Calculated properties

Formula; Symmetry; Method; Volume per atom [Å³/atom]; measured
As2Si3O9; P63/m; PBE+D3(BJ); 13.5; -
TiMo₃S₆Se₂; Cm, No. 8; PBE+D3(BJ); 17.7; -
In3GaAl4; Pm; DFT-PBEsol; 20.1; -
nickel (Ni); Fm3̄m, No. 225; CHGNet 0.3.0 (machine-learned potential); 10.8; volume = 10.94 Å³/atom (diffraction)
YTaMo₂W₂; Imm2, No. 44; DFT-PBE; 18.6; -
BiSbSe₃; R3m, No. 160; PBE+D3(BJ); 27.2; -
YBiAlGaO₆; R3, No. 146; MACE-MPA-0 (machine-learned potential); 11.6; -
SbTiO₃; R3m, No. 160; DFT-r2SCAN; 13.7; -
tausonite (strontium titanate); -; MACE-MPA-0 (machine-learned potential); 12.3; volume = 11.91 Å³/atom (diffraction)
lacunar spinel V₄GaS₈; F4̄3m, No. 216; DFT-PBE; 17.8; volume = 17.34 Å³/atom (diffraction)
Sr₃CdGe₄Si; Cm, No. 8; DFT-PBEsol; 24.3; -
Fe₂Pt₈CoNi₅; I4̄2m, No. 121; DFT-PBE; 13.6; -